Simulation summary

1. Ge2SeTe, 2D slab, uniaxial strain of +1% in the sheet plane, transverse to the shortest primitive vector: DFT (LDA) ionization potential 4.48 eV
2. AlInN2 in No. 156, uniaxially strained by +1.5% along [0001]: DFT-PBEsol volume 13.0 Å³/atom
3. SnSi7 in P-43m, on the lattice of GeSi7: GFN1-xTB (tight binding) longitudinal speed of sound in a polycrystal 7.164 km/s, transverse speed of sound in a polycrystal 3.599 km/s, elastic Debye temperature 427.0 K
4. GaMo4S4Se4 in No. 8, [001] axis strained by -2.25%, remaining dimensions unchanged: DFT-PBEsol magnetic moment 0.06 μB/atom
5. RhSn in No. 194, in the unit cell of PtSn: DFT-r2SCAN density of states at the Fermi level 0.442 states/eV per atom, mean Fermi velocity 6.985 10⁵ m/s
6. Al2O6SrZr in No. 123: DFT-PBEsol volume 9.9 Å³/atom
7. CaCu2O4Sr in No. 123: SevenNet-l3i5 (machine-learned potential) elastic constant C44 37.78 GPa
8. NiSn4 in No. 68: WC (remark: doubtful) density of states within about 0.2 eV of the Fermi level 0.388 states/eV per atom
9. CuGaO2 in R3m, +1.2% biaxial strain in the (10-10) plane: DFT (LDA) lattice constant c 15.52 Å, density 5.944 g/cm³, mean distance to the nearest neighbour 1.881 Å, shortest distance from Ga to its first shell of neighbours 1.832 Å, longest distance from Ga to its first shell of neighbours 1.944 Å, strain normal to the (10-10) plane -1.474 % [measured: unstrained CuGaO2 (R-3m): density = 6.034 g/cm³ (X-ray)]
10. HfTe4W in No. 187: rev-vdW-DF2 formation energy -0.32 eV/atom
11. rhombohedral BaTiO3 in R3m, +3% biaxial strain in the (0001) plane: MACE-MPA-0 (machine-learned potential) energy relative to the unstrained cell 19.25 meV/atom, mean in-plane stress, positive in tension 7.024 GPa
12. F4KMgNa in No. 107, under biaxial strain of -2.4% in the (001) plane: SevenNet-l3i5 (machine-learned potential) volume 13.9 Å³/atom
13. zinc metastannate in No. 12, uniaxially strained by +3% along [001]: rigid-ion Morse (force field) energy relative to the unstrained cell 4.137 meV/atom, uniaxial stress, positive in tension 3.763 GPa
14. ZrTi3O8 in C222: HSEsol theoretical band gap 3.68 eV
15. BiGa2SbTe6 in No. 6, uniaxially strained by -1.5% along [010]: PBE+D3(BJ) volume 28.9 Å³/atom
16. MgS2Sr in No. 166, uniaxially strained by -1% along [11-20]: LAK volume 22.5 Å³/atom
17. Sr2HfTiO6 in Amm2: DFT-PBE (remark: doubtful) electron effective mass 1.91 m_e
18. STeZn2 in No. 156: DFT-PBE bulk modulus 46 GPa
19. Cd2O8SSe in No. 38, under biaxial strain of +1.6% in the (001) plane: CHGNet 0.3.0+D3(BJ) (machine-learned potential) energy relative to the unstrained cell 2.398 meV/atom, mean in-plane stress, positive in tension 1.651 GPa
20. Ce2O8SiSn in No. 119, under biaxial strain of -2% in the (110) plane: DFT-PBE theoretical band gap 1.41 eV
21. MgSnO2 in P4mm: revPBE+D3(BJ) theoretical band gap 1.55 eV
22. alpha-tin monoxide in No. 129, under biaxial strain of +2.4% in the (001) plane: PBE+D3(BJ) lattice constant a 3.930 Å, lattice constant c 4.663 Å, density 6.211 g/cm³, mean distance to the nearest neighbour 2.267 Å, shortest distance from O to its first shell of neighbours 2.267 Å, longest distance from O to its first shell of neighbours 2.267 Å [measured: unstrained SnO (B10 or B11 type, P4/nmm): a = 3.8, c = 4.82 Å; unstrained SnO (tP4, P4/nmm): density = 6.45 g/cm³]
23. GeO4Si in No. 15: DFT-PBEsol lattice constant a 4.888 Å, lattice constant b 15.27 Å, lattice constant c 5.372 Å, density 3.004 g/cm³, mean distance to the nearest neighbour 1.654 Å, β of the conventional cell 114.7 °
24. NiW2 in Fm-3m: DFT-PBEsol density 15.20 g/cm³, mean distance to the nearest neighbour 2.473 Å, lattice constant a 5.712 Å, mean distance from the W site to its 4 nearest neighbours 2.473 Å
25. CuGeInS4 in No. 82, +2.4% (001) biaxial strain, out-of-plane dimension fixed: DFT-PBE mean distance to the nearest neighbour 2.321 Å, shortest distance from In to its first shell of neighbours 2.534 Å, longest distance from In to its first shell of neighbours 2.534 Å
26. BiGe2SbTe5 in P3m1: r²SCAN+rVV10 electron effective mass 0.10 m_e
27. AlAs6Ga2In3 in No. 21: HSE06+D3(BJ)-ATM theoretical smallest direct gap 0.962 eV
28. GeMg4O8Si in No. 156: rigid-ion Morse (force field) volume 11.1 Å³/atom
29. NbO5Ta in No. 12, uniaxially strained by -3.6% along [010]: DFT-PBEsol volume 13.4 Å³/atom
30. HgMnSSe in No. 160: DFT-PBEsol volume 20.1 Å³/atom
31. C2O6Sn in No. 5: WC volume 9.8 Å³/atom
32. alpha-silicon nitride, under biaxial strain of -1.5% in the (10-10) plane: DFT-r2SCAN theoretical band gap 5.14 eV [measured: unstrained Si3N4 (P31c): optical gap = 5.6 eV (powder, diffuse reflectance edge)]